## BiSbSe3, 2D form
PBE results
remark: doubtful
electron affinity: 5.08 eV

## antiperovskite Li3OCl
PBE+D3 results
remark: without LO-TO splitting
highest phonon wavenumber at q = 0 (without LO–TO splitting): 593 cm⁻¹

## LiBiO2 (P4mm), +1.5% biaxial strain in the (100) plane
PBE+D3(BJ) results
remark: doubtful: the cell's symmetry or starting geometry may have kept it from a lower structure
energy relative to the unstrained structure: 0.006 meV atom⁻¹
average in-plane stress (tensile positive): 0.144 GPa

## Ga2FeS4, 2D form
rSCAN results
remark: not the ground state
calculated electronic band gap: 0.57 eV

## CrTaN2 (P-6m2, hexagonal)
PBE results
V/N: 9.7 Å³ per atom

## AlGaIn2O6 (Cm, monoclinic)
MACE-MPA-0 (machine-learned potential) results
remark: without LO-TO splitting
highest phonon wavenumber at q = 0 (without LO–TO splitting): 720 cm⁻¹

## ZrAlLuO5 (Amm2, orthorhombic), 6 GPa
HSE06@PBE results
calculated direct gap Eg,dir: 5.831 eV

## Al6P2As3Sb (Cm, monoclinic)
PBE results
hole effective mass (harmonic mean over directions): 0.292 m_0

## ordered Sc0.25Al0.75N (Pm, monoclinic)
r2SCAN results
calculated direct gap Eg,dir: 4.251 eV

## rock-salt HfN (Fm-3m), at 20 GPa
revPBE results
calculated electronic band gap: 0.00 eV
experimental value: HfN (Fm-3m) at ambient pressure: band gap 0 eV (a metal, no gap)

## Pd3Zn3SnGe (Pm), +1.2% biaxial strain in the (001) plane
PBEsol results
electronic density of states near the Fermi level (within about 0.2 eV): 0.301 states/eV per atom
energy relative to the unstrained structure: 1.652 meV atom⁻¹
average in-plane stress (tensile positive): 1.462 GPa

## Ti3WO8 (P2/m, monoclinic)
PET-OMat-S (machine-learned potential) results
V/N: 11.1 Å³ per atom

## ordered CoP0.5As0.5 (Pmc21, orthorhombic), -3.6% (001) biaxial strain
PBEsol results
longest As–neighbour distance in the first coordination sphere: 2.363 angstrom
(001) out-of-plane strain: 3.533 %

## Na2BiNbO6 (R3)
SevenNet-l3i5+D3(BJ) (machine-learned potential) results
polycrystalline shear modulus in the Voigt-Reuss-Hill approximation: 54.68 GPa
VRH Young's modulus: 143.2 GPa
elastic stiffness coefficient c11: 219.5 GPa
elastic stiffness coefficient c12: 84.02 GPa
elastic stiffness coefficient c13: 91.56 GPa
elastic stiffness coefficient c33: 162.7 GPa

## W2Nb2SSe7 (P3m1, trigonal), 8 GPa
LDA results
calculated electronic band gap: 0.00 eV

## AgCo (R-3m, rhombohedral), 9 GPa
PBE results
total magnetic moment per atom: 0.84 μB/atom

## ZnNi3 (Pm-3m, cubic)
r2SCAN+rVV10 results
electronic density of states near the Fermi level (within about 0.2 eV): 0.681 states/eV per atom
average electron speed at the Fermi level: 3.396 10⁵ m/s
spin polarization around the Fermi energy: -58.44 %
largest single-site spin moment (m_max): 0.501 μB

## HgZnS2 (P3m1), +2% biaxial strain in the (11-20) plane, other dimensions held
PET-OMat-S (machine-learned potential) results
energy relative to the unstrained structure: 7.668 meV atom⁻¹
average in-plane stress (tensile positive): 2.503 GPa

## TaNbCo6 (P4/mmm), +2% uniaxial strain along [100], other dimensions held
PBEsol results
calculated electronic band gap: 0.00 eV

## Sn2GeSiO8 (R3m)
PET-MAD-S 1.6 (machine-learned potential) results
minimum optical phonon frequency ω_min at the Γ point (imaginary modes negative): -178.7 cm⁻¹

## SrScCuS3 (Cmcm)
PBE results
hole effective mass (harmonic mean over directions): 0.582 m_0

## Cu3Zn2 (R-3m)
PBEsol results
B0: 152 GPa

## MoReO6 (P4mm, tetragonal), uniaxial ε_[100] = +3%, ε⊥ = 0
LDA results
electronic density of states near the Fermi level (within about 0.2 eV): 0.165 states/eV per atom

## GaInN2 (R-3m), -1.2% biaxial strain in the (0001) plane
PBEsol+D3(BJ) results
calculated electronic band gap: 0.63 eV
experimental value: In0.5Ga0.5N (alloy, wurtzite, P63mc): band gap 1.75 eV (film, 295 K, optical absorption)